First-principles data

1. Mg$_2$Pt in I4/mcm: r2SCAN V/N 18.8 A^3/atom
2. Ca(PF$_6$)$_2$ in P-4m2: r²SCAN+rVV10 V/N 12.7 A^3/atom
3. corundum-type Tl$_2$O$_3$: r2SCAN V/N 14.4 A^3/atom; vs experiment: Tl2O3 (Ia-3): volume 14.65 Å³/atom (diffraction)
4. RbSeS$_4$ in P-1: r²SCAN+rVV10 V/N 27.9 A^3/atom
5. YBi$_2$Cu$_2$O$_4$Se$_2$ in I4/mmm: r²SCAN+rVV10 V/N 16.6 A^3/atom; vs experiment: volume 16.58 Å³/atom (diffraction)
6. LuRuGe in Pnma: r²SCAN+rVV10 V/N 17.6 A^3/atom; vs experiment: volume 17.81 Å³/atom (diffraction)
7. BaGe$_7$P$_{12}$ in R-3: r2SCAN V/N 23.5 A^3/atom
8. CaCoF$_5$ in C2/c: r²SCAN+U V/N 14.2 A^3/atom
9. Ca$_5$Ge$_3$ in I4/mcm: r2SCAN V/N 27.3 A^3/atom; vs experiment: volume 27.69 Å³/atom (diffraction)
10. Sb$_2$O$_5$ in C2/c: r2SCAN V/N 11.5 A^3/atom; vs experiment: volume 11.37 Å³/atom (diffraction)
11. NiAs-type NbS: r2SCAN V/N 15.6 A^3/atom; vs experiment: volume 15.42 Å³/atom (diffraction)
12. B19 AuCd in Pmma: r2SCAN V/N 18.8 A^3/atom; vs experiment: volume 18.27 Å³/atom (diffraction)
13. MgCdSeS in P3m1: r²SCAN+rVV10 V/N 25.4 A^3/atom
14. Cd$_2$MnTe$_3$ in P3m1: r2SCAN V/N 34.0 A^3/atom
15. Ba$_6$N$_3$H$_2$Br in C2/m: r2SCAN V/N 26.5 A^3/atom
16. TlAl(CO3)2 in R-3: r2SCAN V/N 12.1 A^3/atom
17. In$_4$SbAs$_3$ in P-43m: r²SCAN+rVV10 V/N 29.7 A^3/atom
18. Au$_2$RuSn in P4/mmm: r2SCAN V/N 17.1 A^3/atom
19. GaSiO$_3$ in P-31m: r2SCAN V/N 11.4 A^3/atom
20. Mn$_6$CoRu in P4/mmm: r2SCAN V/N 13.5 A^3/atom
21. ZnTi$_6$N$_4$ in Cmcm: r2SCAN V/N 11.2 A^3/atom
22. Rb$_2$SrCl$_4$ in Pbam: r2SCAN V/N 34.5 A^3/atom
23. Tl$_2$SnSb$_2$Se$_6$ in P-31m, no spin: r²SCAN+rVV10 V/N 29.4 A^3/atom
24. FeSi-type RuSi: HSE06 V/N 12.8 A^3/atom
25. LaCo$_2$AsN in Cmcm: r2SCAN V/N 14.6 A^3/atom
26. Ti$_2$Fe$_4$Al$_3$ in R-3m, no spin: r2SCAN V/N 13.2 A^3/atom
27. CaTaN$_2$ in R-3m: r2SCAN V/N 12.0 A^3/atom
28. LaTe$_3$ in Cmcm: optB86b-vdW V/N 32.0 A^3/atom
29. AlSbSe3 in Pmc21: HSE06+D3 V/N 24.9 A^3/atom
30. monoclinic GaAlO$_3$ in C2/m: r2SCAN V/N 9.8 A^3/atom
31. KLiBeF$_4$ in P6$_3$: r2SCAN V/N 13.4 A^3/atom
32. Sr$_4$Bi$_2$O in I4mm: r²SCAN+rVV10 V/N 31.2 A^3/atom